First-principles data

We ran PET-OMAD-S (machine-learned potential) on Ga2PAs (P-4m2, tetragonal) (in the unit cell of In2PAs) and found that its lowest optical phonon at the zone centre (negative if imaginary) is 92.32 cm⁻¹. When 2H-SiC (P63mc, hexagonal) ((0001) biaxial strain, ε = +1.5%) is calculated with PET-OMat-S (machine-learned potential) (remark: without LO-TO splitting), the highest zone-center phonon is 792 cm⁻¹. Experimentally, unstrained SiC (3-layer polytype, F-43m) has a highest zone-centre phonon of 795 cm⁻¹ (Raman).